{"formula": "Mo3B2", "sg": "P4/mbm", "case": "substitutional silicon impurity at the molybdenum site (6-fold site), sublattice concentration 1/18", "xc": "r2SCAN meta-GGA", "a [angstrom]": 5.985, "length of lattice vector c [angstrom]": 3.152, "average bond length at the dopant site (6 nearest neighbors) [angstrom]": 2.364, "relative change in mean atomic volume [%]": -0.624}
{"formula": "FeNi4", "sg": "R-3m", "case": "substitutional cobalt impurity at the nickel site (next to 3 Fe and 9 Ni), sublattice concentration 1/28", "xc": "r2SCAN meta-GGA", "a [angstrom]": 2.479, "length of lattice vector c [angstrom]": 30.41, "average bond length at the dopant site (12 nearest neighbors) [angstrom]": 2.482, "relative change in mean atomic volume [%]": 0.074}
{"formula": "manganese aluminum", "sg": "P4/mmm", "case": "substitutional bismuth impurity at the manganese site, doped with 12.5% bismuth", "xc": "DFT (PBEsol)", "a [angstrom]": 2.724, "length of lattice vector c [angstrom]": 3.751, "average bond length at the dopant site (12 nearest neighbors) [angstrom]": 2.814, "relative change in mean atomic volume [%]": 9.300}
{"formula": "chalcopyrite CuBSe2", "case": "substitutional germanium impurity at the copper site, sublattice concentration 1/10", "xc": "r2SCAN meta-GGA", "a [angstrom]": 5.397, "length of lattice vector c [angstrom]": 9.484, "average bond length at the dopant site (4 nearest neighbors) [angstrom]": 2.624, "relative change in mean atomic volume [%]": 2.176}
{"formula": "Ti2Si3C5", "sg": "I-4m2", "case": "substitutional boron impurity at the carbon site (next to 2 Si and 2 Ti), sublattice concentration 1/25", "xc": "HSE06 hybrid DFT", "a [angstrom]": 3.155, "length of lattice vector c [angstrom]": 22.93, "average bond length at the dopant site (4 nearest neighbors) [angstrom]": 2.058, "relative change in mean atomic volume [%]": 0.751}
{"formula": "Ca2Pt4NiGe3", "sg": "P-4m2", "xc": "r2SCAN meta-GGA", "a [angstrom]": 4.103, "length of lattice vector c [angstrom]": 10.68}
{"formula": "Y4Ga3Al", "sg": "Pmm2", "xc": "r2SCAN meta-GGA", "a [angstrom]": 4.079, "b-axis lattice constant [angstrom]": 4.362, "length of lattice vector c [angstrom]": 10.91}
{"formula": "KLi2As", "sg": "R-3m", "case": "S substituting for As, 1 in 16", "xc": "r2SCAN meta-GGA", "a [angstrom]": 4.410, "length of lattice vector c [angstrom]": 16.97, "average bond length at the dopant site (6 nearest neighbors) [angstrom]": 2.549, "relative change in mean atomic volume [%]": 0.661}
{"formula": "ScGaAlN3", "sg": "P63mc", "case": "substitutional oxygen impurity at the nitrogen site (next to 3 Al and 1 Sc), sublattice concentration 1/18", "xc": "r2SCAN meta-GGA", "a [angstrom]": 3.247, "length of lattice vector c [angstrom]": 15.89, "average bond length at the dopant site (4 nearest neighbors) [angstrom]": 2.075, "relative change in mean atomic volume [%]": 0.427}
{"formula": "Ti2WMoTe8", "sg": "P-6m2", "case": "Nb substituting for W, 1 in 4", "xc": "rVV10", "a [angstrom]": 3.706, "length of lattice vector c [angstrom]": 27.79, "average bond length at the dopant site (6 nearest neighbors) [angstrom]": 2.826, "relative change in mean atomic volume [%]": 0.291}
{"formula": "Zr2PdGa", "sg": "P4/mmm", "xc": "r2SCAN meta-GGA", "a [angstrom]": 3.062, "length of lattice vector c [angstrom]": 7.827}
{"formula": "HfZrTi3N5", "sg": "R3m", "xc": "r2SCAN meta-GGA", "a [angstrom]": 3.092, "length of lattice vector c [angstrom]": 37.83}
{"formula": "LaAg3Al2", "sg": "P6/mmm", "case": "substitutional gold impurity at the silver site, doped with 16.7% gold", "xc": "r2SCAN meta-GGA", "a [angstrom]": 5.792, "length of lattice vector c [angstrom]": 4.197, "average bond length at the dopant site (8 nearest neighbors) [angstrom]": 2.753, "relative change in mean atomic volume [%]": -0.133}
{"formula": "ordered Hf1.5Zr0.5N", "sg": "P-3m1", "case": "substitutional oxygen impurity at the nitrogen site (next to 6 Hf), sublattice concentration 1/12", "xc": "r2SCAN meta-GGA", "a [angstrom]": 6.479, "length of lattice vector c [angstrom]": 5.185, "average bond length at the dopant site (6 nearest neighbors) [angstrom]": 2.297, "relative change in mean atomic volume [%]": -0.081}
{"formula": "YCo2Si2", "sg": "I4/mmm", "measured": "a = 3.888, c = 9.734 Å (powder, X-ray diffraction)", "xc": "r2SCAN meta-GGA", "a [angstrom]": 3.852, "length of lattice vector c [angstrom]": 9.728, "density [g/cm3]": 6.050, "mean nearest-neighbour (NN) spacing [angstrom]": 2.404, "closest atom–atom distance [angstrom]": 2.254}
{"formula": "NbW3S3Se5", "sg": "Pm", "xc": "r2SCAN+rVV10", "a [angstrom]": 5.698, "b-axis lattice constant [angstrom]": 3.294, "length of lattice vector c [angstrom]": 12.83}
{"formula": "ordered GaP0.5As0.5", "sg": "P1", "case": "substitutional germanium impurity at the gallium site (site 3 of 4), +2% (010) biaxial strain ({110} of the parent cubic lattice), 1 out of 16 replaced", "xc": "DFT (PBEsol)", "a [angstrom]": 3.898, "b-axis lattice constant [angstrom]": 6.906, "length of lattice vector c [angstrom]": 6.930, "average bond length at the dopant site (4 nearest neighbors) [angstrom]": 2.466, "relative change in mean atomic volume [%]": 0.411}
{"formula": "In2GaAlSb4", "sg": "P-4m2", "case": "Zn substituting for Ga, 1 in 4", "xc": "r2SCAN meta-GGA", "a [angstrom]": 4.469, "length of lattice vector c [angstrom]": 25.61, "average bond length at the dopant site (4 nearest neighbors) [angstrom]": 2.658, "relative change in mean atomic volume [%]": -0.303}
{"formula": "LiNbO3-type zinc metagermanate", "case": "substitutional phosphorus impurity at the oxygen site, sublattice concentration 1/24", "xc": "HSE06 hybrid DFT", "a [angstrom]": 5.084, "length of lattice vector c [angstrom]": 13.27, "average bond length at the dopant site (3 nearest neighbors) [angstrom]": 2.197, "relative change in mean atomic volume [%]": 4.446}
{"formula": "Hf4TiV2N7", "sg": "R3m", "case": "substitutional zirconium impurity at the hafnium site (site 4 of 4), doped with 8.33% zirconium", "xc": "DFT (PBEsol)", "remark": "doubtful", "a [angstrom]": 3.099, "length of lattice vector c [angstrom]": 52.14, "average bond length at the dopant site (6 nearest neighbors) [angstrom]": 2.253, "relative change in mean atomic volume [%]": 0.370}
{"formula": "Heusler TiFe2Sn", "sg": "Fm-3m", "measured": "a = 6.068 Å (diffraction)", "xc": "HSE06 hybrid DFT", "a [angstrom]": 5.960, "density [g/cm3]": 8.729, "mean nearest-neighbour (NN) spacing [angstrom]": 2.581, "mean separation ⟨d⟩ between titanium and its 8 closest neighbors [angstrom]": 2.581}
{"formula": "Pd6Cu2Ge", "sg": "P-62m", "xc": "r2SCAN meta-GGA", "a [angstrom]": 7.249, "length of lattice vector c [angstrom]": 2.810, "density [g/cm3]": 10.89, "mean nearest-neighbour (NN) spacing [angstrom]": 2.579, "closest atom–atom distance [angstrom]": 2.494}
{"formula": "Rh2Pd7", "sg": "P-31m", "xc": "r2SCAN meta-GGA", "a [angstrom]": 4.753, "length of lattice vector c [angstrom]": 6.731}
{"formula": "Sc4Sb3Se", "sg": "Cmmm", "case": "substitutional tin impurity at the antimony site (site 1 of 2), sublattice concentration 1/12", "xc": "r2SCAN meta-GGA", "a [angstrom]": 8.206, "b-axis lattice constant [angstrom]": 11.57, "length of lattice vector c [angstrom]": 4.086, "average bond length at the dopant site (6 nearest neighbors) [angstrom]": 2.910, "relative change in mean atomic volume [%]": 0.175}